Task: estimate the r2SCAN result for monoclinic AgZn2GaS4 (C2).
Answer: computed band gap Eg 1.74 eV

Q: What does rev-vdW-DF2 give for trigonal TiNiCl6 (P-31m)?
A: The E_form is -1.34 eV/atom.

Task: estimate the r2SCAN+D3(BJ) result for trigonal ZrSnPtSe6 (P3m1).
Answer: volume per atom 24.3 Å^3/atom

In experiments on Cu2MnSn (Fm-3m), the volume is 14.72 Å³/atom (diffraction).
Q: What does PBEsol give for cubic Cu2MnSn (Fm-3m) (spins parallel)?
A: The volume per atom is 14.4 Å^3/atom.

Task: estimate the LDA result for orthorhombic Nb2TaMoSe8 (Pmm2) (remark: doubtful: it includes the strain energy of another functional's geometry).
Answer: E_form -0.82 eV/atom

Task: estimate the vdW-DF2 result for rhombohedral KNCO (R3m).
Answer: volume per atom 20.0 Å^3/atom

Q: What does OFR2 give for orthorhombic Ba2SrY3Ag3Sn3 (Imm2)?
A: The computed band gap Eg is 0.00 eV.

Q: What does SevenNet-0 (machine-learned potential) give for tetragonal Ti8Pt (I4/mmm) (remark: doubtful: it relaxed to a cell whose proportions differ from the given one's by over 8%)?
A: The Hill-averaged shear modulus GH is 16.27 GPa, the aggregate Young's modulus Y (VRH) is 46.77 GPa, the elastic stiffness coefficient c11 is 145.7 GPa, the elastic stiffness coefficient c12 is 119.2 GPa, the elastic stiffness coefficient c13 is 116.4 GPa and the elastic stiffness coefficient c33 is 127.0 GPa.

Task: estimate the HSEsol+SOC result for hexagonal Lu3Zn4Si2 (P-62m).
Answer: computed band gap Eg 0.00 eV

Q: What does HSE06 give for cubic NaBaTiBiO6 (F-43m) (+1% biaxial strain in the (001) plane) (remark: doubtful)?
A: The hole conductivity effective mass (directional harmonic mean) is 1.282 mₑ.

Q: What does optPBE-vdW give for orthorhombic Cu3Mo13 (Amm2) (+1.5% shear strain between [100] and [001])?
A: The density of states N(E) averaged over approximately EF ± 0.4 eV is 0.825 states/eV per atom.

Q: What does LDA give for trigonal PbZn7O8 (P3m1) (remark: doubtful: it includes the strain energy of another functional's geometry)?
A: The E_form is -1.63 eV/atom.

Experimentally, SnO2 (P42/mnm) has a volume of 11.91 Å³/atom (diffraction).
Task: estimate the r2SCAN result for cubic SnO2 (Fd-3m).
Answer: volume per atom 14.9 Å^3/atom

Q: What does r2SCAN give for Ba2CaS3 (P-3m1) (on the lattice of Ba2SrS3)?
A: The computed band gap Eg is 2.59 eV.

Task: estimate the r2SCAN result for monoclinic ordered TiSe0.25Te1.75 (Pm) (on the lattice of Mo4SeTe7).
Answer: computed band gap Eg 0.00 eV

Task: estimate the r2SCAN+D3(BJ)-ATM result for monoclinic LiLa2TaO6 (P2_1/c) (at 12 GPa) (remark: doubtful).
Answer: hole conductivity effective mass (directional harmonic mean) 1.366 mₑ

Q: What does PET-OMat-S (machine-learned potential) give for rhombohedral CaHgAl4Ge2 (R-3m)?
A: The bulk modulus is 53 GPa.

Task: estimate the PBEsol result for trigonal WNbSi4C6 (P3m1).
Answer: volume per atom 11.3 Å^3/atom

Q: What does PBEsol give for GaAlPAs (Pmm2) (-3% biaxial strain in the (001) plane, other dimensions held)?
A: The strain-induced change in total energy is 23.36 meV per atom and the avg. in-plane stress (+ = tension) is -6.066 GPa.

Task: estimate the r2SCAN result for orthorhombic ordered Cs0.2Na0.8Cl (Immm).
Answer: E_form -2.04 eV/atom

Task: estimate the BEEF-vdW result for tetragonal LuCu2O4 (I4_1/a) (+2% uniaxial strain along [001]).
Answer: density of states N(E) averaged over approximately EF ± 0.4 eV 0.370 states/eV per atom, spin polarisation of the electronic states near the Fermi level 37.36 % and largest atomic spin magnetic moment 0.246 Bohr magnetons

Q: What does PBEsol give for trigonal ordered In0.5Sc0.5N (P-3m1)?
A: The lowest q = 0 optical phonon frequency ν_opt (minus sign if imaginary) is 112.9 cm⁻¹.

Q: What does PBEsol give for PdFe2Te4 (C2/m) (spins parallel)?
A: The length of lattice vector a is 13.03 angstrom, the unit-cell edge length b is 3.880 angstrom, the unit-cell edge length c is 6.484 angstrom, the ρ is 8.408 g/cm³ and the avg. NN distance rNN is 2.576 angstrom.

Q: What does AM05 give for ZrMnZn3Hg (R3m)?
A: The density of states N(E) averaged over approximately EF ± 0.2 eV is 0.470 states/eV per atom, the spin polarisation of the electronic states near the Fermi level is -34.31 % and the largest atomic spin magnetic moment is 2.433 Bohr magnetons.